Ti5Si4 (P41212): calculated and measured properties

Density
- calculated, PBEsol: 4.38 g/cm³
- calculated, r²SCAN: 4.3 g/cm³
- experiment: 4.25 g/cm³ (tetragonal)

Formation energy
- calculated, MACE-MPA-0 (machine-learned potential): -0.795 eV/atom
- calculated, PBEsol: -0.867 eV/atom
- calculated, HSE06: -0.86 eV/atom
- calculated, PET-MAD-S 1.6 (machine-learned potential): -0.84 eV/atom
- calculated, r²SCAN: -0.819 eV/atom
- experiment: -683 kJ/mol, or -0.786 eV/atom (formation enthalpy, mass spectrometry)

Lattice constant a
- calculated, r²SCAN: 6.686 Å
- experiment: 6.713 Å (tetragonal, Zr5Si4 type)

Lattice constant c
- calculated, r²SCAN: 12.15 Å
- experiment: 12.171 Å
- experiment: 12.19 Å (tetragonal, Zr5Si4 type)

Young's modulus
- calculated, r²SCAN: 250 GPa
- calculated, PBEsol: 251 GPa
- experiment: 241 GPa (polycrystal, nanoindentation at 50 mN)